TiRhCoZn in F-43m by DFT-r2SCAN => lattice constant a 5.911 Å, density 8.845 g/cm³, average nearest-neighbor distance 2.560 Å, shortest interatomic distance d_min 2.560 Å
trigonal Pt7Au2 in P-31m by DFT-r2SCAN => lattice constant a 4.863 Å, length of lattice vector c 6.933 Å, density 20.58 g/cm³, average nearest-neighbor distance 2.792 Å, shortest interatomic distance d_min 2.784 Å
Ca2HgBr6 in C2/m by r2SCAN+D3(BJ) => lattice constant a 14.48 Å, cell parameter along the b axis 4.165 Å, length of lattice vector c 9.586 Å
cubic Hf6Zr2N in Fm-3m, W_Hf center, 1 in 24 by DFT-r2SCAN => lattice constant a 8.974 Å, avg. dopant–NN distance 2.159 Å, relative variation of the volume per atom -1.220 %
kesterite Cu2ZnGeS4 in I-4, B_Ge center, 1 in 4 by DFT-r2SCAN => lattice constant a 5.256 Å, length of lattice vector c 10.39 Å, average distance from the dopant site to its 4 nearest neighbors 1.966 Å, relative variation of the volume per atom -3.231 %
Fe3PtNi4 in I4/mmm by DFT-PBEsol => lattice constant a 5.054 Å, length of lattice vector c 7.171 Å
tetragonal Ta4FePt in P4/mcc by DFT-r2SCAN => lattice constant a 6.207 Å, length of lattice vector c 5.144 Å, density 16.33 g/cm³, average nearest-neighbor distance 2.569 Å, shortest interatomic distance d_min 2.569 Å
orthorhombic PbSn3Se4 in Cmmm, S_Se center (next to 1 Pb and 5 Sn), 1 in 16 by DFT-r2SCAN (remark: doubtful: the cells may differ in a second way, such as a distortion that only some of them made, so their differences needn't come from the stated change) => lattice constant a 8.561 Å, cell parameter along the b axis 12.18 Å, length of lattice vector c 4.278 Å, average distance from the dopant site to its 6 nearest neighbors 2.973 Å, relative variation of the volume per atom 0.146 %
Rb2CaZnF6 in Fm-3m by DFT-r2SCAN => lattice constant a 8.539 Å
Ba2Nb5O9 in P4/mmm by DFT-r2SCAN => lattice constant a 4.178 Å, length of lattice vector c 12.24 Å; vs experiment: a = 4.171, c = 12.226 Å (diffraction)
double perovskite Ba2HoSbO6 by DFT-PBEsol (remark: not the ground state) => lattice constant a 8.393 Å; vs experiment: a = 8.412 Å (neutron powder diffraction)
Y3InO in P63/mmc, La substituting for Y, 8.33% La by DFT-r2SCAN => lattice constant a 6.833 Å, length of lattice vector c 5.601 Å, average distance from the dopant site to its 2 nearest neighbors 2.612 Å, relative variation of the volume per atom 1.660 %
hexagonal Sc3Hf2Sb3 in P63/mcm, Bi_Sb center, 1 in 12 by DFT-r2SCAN => lattice constant a 8.483 Å, length of lattice vector c 5.798 Å, average distance from the dopant site to its 11 nearest neighbors 3.124 Å, relative variation of the volume per atom 0.522 %
K2Mn3S4 in P2/c by DFT-r2SCAN (remark: not the ground state) => lattice constant a 7.290 Å, cell parameter along the b axis 6.005 Å, length of lattice vector c 11.03 Å
orthorhombic Ti3WMo2B4 in Amm2 by DFT-r2SCAN => lattice constant a 3.158 Å, cell parameter along the b axis 8.448 Å, length of lattice vector c 8.467 Å
triclinic Y6NiBr10 in P-1 by DFT-HSE06 => lattice constant a 7.303 Å, cell parameter along the b axis 9.095 Å, length of lattice vector c 9.136 Å